Simulation summary

silver gold selenide AgAu<sub>5</sub>Se<sub>3</sub> (space group C2/m, #12) / r2SCAN+rVV10 / formation energy: -0.1 eV/atom
intermetallic La<sub>2</sub>NbAg (space group P2/c, #13) / r2SCAN / formation energy: -0.1 eV/atom
lutetium aluminum oxide LuAl<sub>3</sub>O<sub>6</sub> (space group P4/nmm, #129) / r2SCAN / formation energy: -3.2 eV/atom
scandium dihydrogen phosphate (space group R3c, #161) / r2SCAN+rVV10 / formation energy: -2.1 eV/atom
vanadium carbide V<sub>6</sub>C<sub>5</sub> (space group P3<sub>1</sub>12, #151) / r2SCAN / formation energy: -0.7 eV/atom
MoO2 (space group P63/mmc) / r2SCAN+rVV10 / formation energy: -2.1 eV/atom [experiment: MoO2 (monoclinic, P21/c): formation enthalpy = -589 kJ/mol]
cobalt zinc boride CoZnB (space group Cmcm, #63) / r2SCAN / formation energy: -0.1 eV/atom
calcium nickel scandium oxide CaNiScO<sub>4</sub> (space group P2<sub>1</sub>/c, #14) / r2SCAN+U / formation energy: -2.7 eV/atom
calcium ruthenium indium germanide CaRuInGe<sub>2</sub> (space group P2<sub>1</sub>/m, #11), no spin / r2SCAN / formation energy: -0.4 eV/atom
TaMoO (space group P21) / r2SCAN / formation energy: -1.4 eV/atom
FeSb<sub>3</sub>O<sub>6</sub> (space group R3c, #161) / r2SCAN+U+rVV10 / formation energy: -1.4 eV/atom
intermetallic Co<sub>3</sub>NiPt<sub>4</sub> (space group P4/mmm, #123) / r2SCAN / formation energy: -0.1 eV/atom
Tl<sub>2</sub>Ge<sub>2</sub>S<sub>5</sub> (space group C2/c, #15) / r2SCAN / formation energy: -0.5 eV/atom
nickel scandium oxide NiSc<sub>2</sub>O<sub>5</sub> (space group P4<sub>2</sub>/mbc, #135) / r2SCAN+U / formation energy: -2.7 eV/atom
scandium indium oxide ScIn<sub>3</sub>O<sub>6</sub> (space group P2/c, #13) / r2SCAN / formation energy: -2.3 eV/atom
barium chromate (space group R-3m, #166), no spin / r2SCAN+U / formation energy: -2.4 eV/atom [experiment: BaCrO4 (Pnma): formation enthalpy = -1446 kJ/mol]